DFT results

FeAl₂SiN₄ [No. 31] was studied in HSE06 hybrid DFT, where its calculated band gap equals 3.40 eV.

Within PBE0, Sr16Hf7WO32 [P2/m] is found to have a calculated band gap of 2.41 eV.

Within HSE06 hybrid DFT, CaCdO2 [Fd-3m] is found to have a calculated band gap of 3.42 eV. Experiment gives Cd0.5Ca0.5O (alloy, Fm-3m) an optical gap of 2.83 eV.

Zr₂W₂C₃ [No. 12] was studied in PBE0, where its calculated band gap equals 0.00 eV.

Sc₂MoO₆ [No. 13] was studied in HSE06 hybrid DFT, where its calculated band gap equals 3.86 eV.

Within r2SCAN meta-GGA, BaNi₂₀N₄ [No. 123] is found to have a calculated band gap of 0.00 eV.

CsRbLiGaAs₂ [No. 57] was studied in HSE06+D3, where its calculated band gap equals 1.47 eV.

Within HSE06 hybrid DFT, GaTaO₄ (gallium tantalate) [No. 109] is found to have a calculated band gap of 4.07 eV. In the lab, GaTaO4 (P2/c) shows a band gap of 4.61 eV (powder, diffuse reflectance).

Within G0W0 with spin-orbit coupling, SnO(SeO₄) [No. 15] is found to have a calculated band gap of 4.66 eV.

CaMgCd2Te4 [I-4] was studied in HSE06 hybrid DFT, where its calculated band gap equals 2.49 eV.

Within r2SCAN meta-GGA, Au2AlGe3As [Pmma] is found to have a calculated band gap of 0.00 eV.

Hg3Sb2O2F12 [R-3m] was studied in HSE06 hybrid DFT, where its calculated band gap equals 2.55 eV.

Within DD-r2SCANH with spin-orbit coupling, Ba₂(O₂)(OH)₂ [No. 14] is found to have a calculated band gap of 6.41 eV.

Within HSE06 hybrid DFT, La₂Se₂S [No. 62] is found to have a calculated band gap of 1.39 eV.

YZn₂AuO₄ [No. 164] was studied in HSE06 hybrid DFT, where its calculated band gap equals 2.68 eV.

Within r2SCAN meta-GGA, Tl2TaV5O16 [Pm] is found to have a calculated band gap of 2.12 eV.

Hf₃TiTa₄Si₉P₃S₄ [No. 99] was studied in r2SCAN meta-GGA, where its calculated band gap equals 0.00 eV.

Within DD-r2SCANH with spin-orbit coupling, Zr₃GeO₈ [No. 121] is found to have a calculated band gap of 6.48 eV.

Li₄TiO₄ (lithium orthotitanate) [No. 63] was studied in HSE06 hybrid DFT, where its calculated band gap equals 6.56 eV.

In₇GeCAs₇S₃₂ [No. 1] was studied in HSE06 hybrid DFT, where its calculated band gap equals 2.54 eV.

Within HSE06 hybrid DFT, NaGa(PO₄)F [No. 15] is found to have a calculated band gap of 6.33 eV.

Within HSE06 hybrid DFT, As4S4 [C2/c] is found to have a calculated band gap of 2.37 eV. In the lab, As4S4 (realgar, P21/c) shows a band gap of 2.5 eV.

ZnMoTeO6 [P21212] was studied in r2SCAN+D4, where its calculated band gap equals 3.30 eV.

Bi2TeO6 [P212121] was studied in HSE06 hybrid DFT, where its calculated band gap equals 3.77 eV.

Within r2SCAN meta-GGA, La₂AuSb₄ [No. 115] is found to have a calculated band gap of 0.00 eV.

ZnGeN₂ (zinc germanium nitride) [No. 115] was studied in HSE06 hybrid DFT, where its calculated band gap equals 2.50 eV. In experiments on ZnGeN2 (Pna21), the band gap is 3.42 eV (powder).

Ta₂S₃ [No. 11] was studied in r2SCAN meta-GGA, where its calculated band gap equals 0.00 eV.

TaIrSn [No. 131] was studied in DD-r2SCANH with spin-orbit coupling, where its calculated band gap equals 0.87 eV. When TaIrSn (F-43m) is measured, the optical gap is 2.4 eV (diffuse reflectance).

Within HSE06 hybrid DFT, Cu₂CdSiSe₂S₂ [No. 5] is found to have a calculated band gap of 1.90 eV.

Si2AsH4 [R-3] was studied in r2SCANh, where its calculated band gap equals 4.93 eV.

Within HSE06 hybrid DFT, CaPb₂O₃ [No. 62] is found to have a calculated band gap of 2.67 eV.

LiHg2InTe4 [I-4] was studied in HSE06 hybrid DFT, where its calculated band gap equals 1.20 eV.